Computed values

Crystal & Symmetry & System & Functional & Remark & Result & expt. \\
\hline
spinel CdAl2O4 & Fd-3m & at 4 GPa & WC & - & VRH Poisson's ratio 0.354; polycrystalline longitudinal sound velocity 7.396 km/s; transverse wave speed cT in a polycrystalline solid 3.516 km/s; θD^el 538.8 K & - \\
Zr2VS4Te2 & Cm & +4.5% shear strain between [010] and [001] & r²SCAN+D3(BJ) & - & mean nearest-neighbor separation 2.538 angstrom; shortest bond length from S to its first coordination sphere 2.359 angstrom; maximum first-shell bond length around sulfur 2.573 angstrom & - \\
Ba2MgSeO6 & Fm-3m, no. 225 & (001) biaxial strain, ε = -2.4% & MACE-MPA-0 (machine-learned potential) & - & E_strained − E_unstrained 8.884 meV/atom; ⟨σ∥⟩ (tension positive) -4.777 GPa & - \\
lutetium silver oxide LuAgO2 & P63/mmc, no. 194 & - & MACE-MPA-0 (machine-learned potential) & - & mean atomic volume 15.8 Å^3/atom & - \\
ordered Hg0.75Zn0.25Te & Pmm2, no. 25 & - & PBEsol & - & mean atomic volume 32.7 Å^3/atom & - \\
FeB-type HfSi & - & - & optB88-vdW & - & enthalpy of formation -0.79 eV per atom & formation enthalpy = -142 kJ/mol, or -0.737 eV/atom (298 K) \\
Li5PO & P4/mmm, no. 123 & - & MACE-MPA-0 (machine-learned potential) & - & enthalpy of formation -1.05 eV per atom & - \\
BaSbH & P1, no. 1 & - & r2SCAN & doubtful & effective mass of electrons 0.20 mₑ & - \\
barium titanium oxide Ba3Ti2O7 & Imm2, no. 44 & (010) biaxial strain, ε = -3% & r2SCAN & - & mean atomic volume 13.8 Å^3/atom & - \\
lithium plutonium oxide Li3PuO4 & I4/mmm, no. 139 & - & r²SCAN+SOC & - & maximum spin magnetic moment on a single atom 3.232 Bohr magnetons; largest orbital moment magnitude on any atom 1.571 Bohr magnetons & - \\
OsTlCl6 & R-3m & - & PBEsol & doubtful & effective mass of electrons 1.45 mₑ & - \\
BeCu2GeS4 & Aem2, no. 39 & - & HSE06 & - & calculated bandgap 2.01 eV & - \\
Ca2Ag2Bi2Se3S3 & Pm & - & HSE06 & - & calculated direct gap Eg,dir 1.937 eV & - \\
lead magnesium tin sulfide Pb2MgSn3S6 & C2/m, no. 12 & - & r2SCAN & doubtful: it includes the strain energy of another functional's geometry & enthalpy of formation -0.68 eV per atom & - \\
YCu2AlGe & I4mm & at 5 GPa & r2SCAN & - & D(E) averaged from about 0.2 eV below to about 0.2 eV above EF 0.295 states/eV per atom & - \\
chromium telluride Cr3Te4 & R-3, no. 148 & - & PET-OMat-S (machine-learned potential) & - & bulk modulus K 40 GPa & Cr3Te4 (C2/m): bulk modulus = 43 GPa (powder, synchrotron XRD in diamond anvil cell to 30 GPa) \\
P & Pa-3 & at 3 GPa & HSE06+D3(BJ) & - & calculated bandgap 0.00 eV & P (orthorhombic black phosphorus (A17), Cmce) at ambient pressure: band gap = 0.35 eV \\
Zn2Sn2P3Sb & C2 & - & HSE06 & - & calculated bandgap 1.03 eV & - \\
ordered GaSe0.75S0.25 & Cm, no. 8 & [010], [100] shear strain component = +1.5% & SCAN & doubtful & effective mass of electrons 0.39 mₑ & - \\
InAsS & C2/m, no. 12 & with the lattice vectors of InSbS & PBEsol+D3(BJ) & - & calculated bandgap 0.45 eV & - \\
RuAl2 intermetallic & Fddd, no. 70 & - & r2SCAN & - & bulk modulus K 184 GPa & - \\
yttrium palladium germanide Y2PdGe6 & Amm2, no. 38 & - & SevenNet-l3i5 (machine-learned potential) & - & enthalpy of formation -0.53 eV per atom & - \\
InPbIO6 & P312, no. 149 & - & r²SCAN+rVV10 & - & enthalpy of formation -1.18 eV per atom & - \\
InAl5NAs5 & Pmm2, no. 25 & - & mTASK & - & effective mass of electrons 0.31 mₑ & - \\
ordered Sr2Ir2GaSi0.5Ge0.5 & I4mm, no. 107 & +1.2% [100] uniaxial strain & r2SCAN & - & D(E) averaged from about 0.4 eV below to about 0.4 eV above EF 0.446 states/eV per atom; E_strained − E_unstrained 1.556 meV/atom; uniaxial stress (tension positive) 1.798 GPa & - \\
copper vanadium oxide CuV3O8 & C2/m, no. 12 & (010) biaxial strain, ε = +1% & PBEsol & doubtful & mean atomic volume 12.7 Å^3/atom & - \\
silver gallium selenide AgGaSe2 & P42/m, no. 84 & - & PBEsol & - & mean atomic volume 29.6 Å^3/atom & AgGaSe2 (I-42d): volume = 24.26 Å³/atom (diffraction) \\
palladium silver sulfide Pd2AgS4 & P2/m, no. 10 & - & TPSS & doubtful: it includes the strain energy of another functional's geometry & enthalpy of formation -0.12 eV per atom & - \\
Na2AuBi intermetallic & Cmcm, no. 63 & - & HSE06 & doubtful: it includes the strain energy of another functional's geometry & enthalpy of formation -0.42 eV per atom & - \\
zinc lead oxide ZnPb3O4 & Amm2, no. 38 & - & PBEsol & - & effective mass of electrons 0.52 mₑ & - \\
ordered Sn0.5Si6.5C & P-42m, no. 111 & - & r2SCAN & - & mean atomic volume 18.0 Å^3/atom & - \\
FePt5 intermetallic & P4/mmm, no. 123 & - & PBEsol+DMFT & - & largest paramagnetic-state d-shell local moment at long times 2.716 Bohr magnetons; maximum short-time (τ = 0) d-shell moment 2.910 Bohr magnetons & - \\